HSEsol run on MgGeTi2O6 (R3) finished: computed band gap = 2.51 eV
PBEsol run on CdZnSSe (P3m1), (11-20) surface, 8.0 Å film finished: mean distance to the nearest neighbour = 2.375 Å, distance between the film's outermost nuclei = 6.910 Å, shortest distance between two atoms = 2.264 Å
PBEsol run on ZnCd4S2Se3 (Imm2) finished: electron effective mass = 0.08 electron masses
MS2 run on Zr (Fm-3m), (001) surface, 8.9 Å film finished: computed band gap = 0.00 eV; vs experimental value: bulk Zr (phase not stated): band gap = 0 eV (a metal, no gap)
PBEsol run on Mo3CrC2N2(11-20) surface (P-6m2), d_slab = 5.6 Å (remark: doubtful) finished: work function = 4.19 eV
HSE06@PBE run on Ga2AlAs3 (Cm) finished: computed widest gap near the Fermi level = 1.724 eV, computed gap between filled and empty levels = 1.724 eV
PET-OMat-S (machine-learned potential) run on PbZnRh2Li4 (R3m), V_Li^× center (site 4 of 4), 32-atom cell, chemical potentials of the pure elements finished: formation energy = 1.17 eV
HSE06@PBE run on magnesium metagermanate ilmenite(0001) surface, d_slab = 9.3 Å finished: computed band gap = 5.34 eV; vs experimental value: bulk MgGeO3 (Pbca): optical gap = 5.68 eV (polycrystal, 295 K, diffuse reflectance)
WC run on rhombohedral antimony(11-20) surface (R-3m), d_slab = 10.9 Å (remark: doubtful: it includes the strain energy of another functional's geometry) finished: surface energy = 0.47 J/m²
rSCAN run on 2H-tungsten ditelluride (P63/mmc) finished: computed band gap = 0.92 eV; vs experimental value: WTe2 (1T'): band gap = 0.06 eV (monolayer, film, epitaxial, approximate, spin-orbit gap, STS and ARPES)
PBEsol run on lithium calcium silicate (I-42m), Ge_Si center, site fraction 1/4 finished: substitution energy = 3.55 eV
PBE run on Al2Na2K4As3P (Cm) finished: density = 2.583 g/cm³, mean distance to the nearest neighbour = 2.849 Å, lattice constant a = 16.47 Å, lattice constant b = 6.471 Å, lattice constant c = 6.776 Å, β of the conventional cell = 114.2 °
r2SCAN run on Sn4Ag4La3 (C2/m), Ba_La center (6-fold site), site fraction 1/9 finished: density of states within about 0.4 eV of the Fermi level = 0.287 states/eV per atom
r2SCAN run on IrLaP(110) surface (I41md), d_slab = 7.3 Å (remark: doubtful: it includes the strain energy of another functional's geometry) finished: surface energy = 1.15 J/m²
PBEsol run on Cd7MgS4Te2Se2 (Pm) finished: mean distance from Cd to its 4 nearest neighbours = 2.629 Å, mean distance from Mg to its 4 nearest neighbours = 2.578 Å
HSE06@PBE run on bismuth antimonide(11-20) surface (R3m), d_slab = 11.2 Å (remark: doubtful: the step to a band edge, which was taken from another method's bands, may not hold here) finished: computed band gap = 0.26 eV
SevenNet-l3i5 (machine-learned potential) run on Pb4S3Se(11-20) surface (R-3m), d_slab = 4.3 Å finished: surface energy = 0.16 J/m²
PET-OMAD-S (machine-learned potential) run on MoTiN2(11-20) surface (P-6m2), d_slab = 5.7 Å finished: surface energy = 2.76 J/m²
PBE run on BVS4 (I-4) (remark: doubtful: it includes the strain energy of another functional's geometry) finished: formation energy = -0.41 eV per atom
PW91 run on SnSrP(100) surface (P4/nmm), d_slab = 10.8 Å (remark: doubtful: the k-mesh, or the interpolation on it, may be too coarse) finished: density of states within about 0.2 eV of the Fermi level = 0.353 states/eV per atom
HSE06@PBE run on H4SnN2F2 (C2/m), nanosheet, 1L nanosheet finished: electron affinity = 1.87 eV
r2SCAN run on Sn3Si5 (Cm) finished: volume = 25.1 Å³ per atom
PBEsol run on Al2PAs (Pmn21) (remark: doubtful) finished: hole mass (harmonic mean over directions) = 0.448 m_e
HSE06 run on wurtzite ZnSe (P63mc), under +2% of biaxial strain in the (0001) plane finished: computed widest gap near the Fermi level = 2.177 eV, computed gap between filled and empty levels = 2.177 eV; vs experimental value: unstrained ZnSe (wurtzite, P63mc): band gap = 2.83 eV